Crystal & Symmetry & Method & Average volume per atom [A^3/atom] & experimental value \\
\hline
HoReB$_{4}$ & Pbam & DFT (r2SCAN) & 10.2 & - \\
BaTi$_{4}$O$_{3}$N$_{3}$ & I4/mmm & DFT (r2SCAN) & 11.7 & - \\
HfGeTe & P4/nmm & DFT (PBEsol) & 20.7 & volume 21.22 Å³/atom (diffraction) \\
CaCoPt5Sb & P4/mmm & DFT (r2SCAN) & 16.2 & - \\
KBiO3 & P6322 & hybrid DFT (HSE06) & 17.2 & - \\
SrTa$_{2}$O$_{6}$ & P-31m & r2SCANh & 14.4 & SrTa2O6 (Pnma): volume 13.12 Å³/atom (diffraction) \\
Mg$_{6}$B$_{14}$O$_{26}$(SO$_{4}$) & R3 & DFT (r2SCAN) & 8.9 & - \\
AgNiO$_{2}$ & Cm & DFT (r2SCAN) & 12.1 & AgNiO2 (R-3m): volume 11.45 Å³/atom (diffraction) \\
Rb2AsSe2 & P21/c & HSE06+D3 & 34.6 & - \\
Sc$_{2}$MgMn$_{2}$Ni$_{2}$Cu$_{2}$Sb$_{5}$ & R3m & DFT (r2SCAN) & 19.7 & - \\
TlCa5Ge9O24 & P1 & hybrid DFT (HSE06) & 11.8 & - \\
RbTi$_{5}$N$_{6}$ & P-3m1 & DFT (r2SCAN) & 10.8 & - \\
AcFeO$_{3}$ & R-3c & hybrid DFT (HSE06) & 12.6 & - \\
Ca$_{6}$SnO$_{8}$ & Fm-3m & DFT (r2SCAN) & 14.4 & - \\
palmierite-type Ba$_{3}$V$_{2}$O$_{8}$ & - & hybrid DFT (HSE06) & 15.9 & volume 15.70 Å³/atom (diffraction) \\
NaHf4N5 & Immm & DFT (r2SCAN) & 11.7 & - \\
TiAl & C2/m & DFT (r2SCAN) & 16.1 & - \\
K$_{3}$Mn$_{2}$HfO$_{6}$ & C2 & r2SCAN+U & 13.6 & - \\
InAlTiGeO$_{6}$ & C2 & DFT (r2SCAN) & 20.0 & - \\
Ca$_{2}$LaMoO$_{5}$N & P2$_{1}$ & DFT (r2SCAN) & 13.5 & - \\
rhombohedral LaWN$_{3}$ & - & DFT (r2SCAN) & 13.0 & - \\
Cd3Sb2Br6 & R-3m & vdW-DF3-opt2 & 30.0 & - \\
Sc$_{5}$SeS$_{4}$ & R-3m & DFT (r2SCAN) & 18.2 & - \\
Cd$_{2}$SiO$_{4}$ & Fddd & hybrid DFT (HSE06) & 12.6 & - \\